{"compound": "Al2PtPd", "space_group": "#123", "method": "optB88-vdW", "volume [Å³ per atom]": 14.9}
{"compound": "Ag3PS4 (silver tetrathiophosphate)", "space_group": "#121", "method": "SevenNet-0 (machine-learned potential)", "volume [Å³ per atom]": 22.3, "measured": "Ag3PS4 (Pmn21): volume 21.32 Å³/atom (diffraction)"}
{"compound": "Ni2CuAl2", "space_group": "#156", "method": "DFT-PBEsol", "volume [Å³ per atom]": 13.0}
{"compound": "YPtAu2", "space_group": "#123", "method": "LAK", "volume [Å³ per atom]": 20.3}
{"compound": "stannite Cu2CdSiTe4", "space_group": "#121", "system": "under biaxial strain of +1% in the (110) plane", "method": "SevenNet-l3i5+D3(BJ) (machine-learned potential)", "volume [Å³ per atom]": 27.6}
{"compound": "GaAlS2Se", "space_group": "#8", "system": "under biaxial strain of -0.5% in the (100) plane", "method": "DFT-PBEsol", "volume [Å³ per atom]": 22.2}
{"compound": "Pt4Pd6LiAu", "space_group": "#139", "method": "HSE12s", "volume [Å³ per atom]": 14.9}
{"compound": "Rb2NaBeF6", "space_group": "Fm-3m", "method": "hybrid DFT (HSE06)", "volume [Å³ per atom]": 14.0}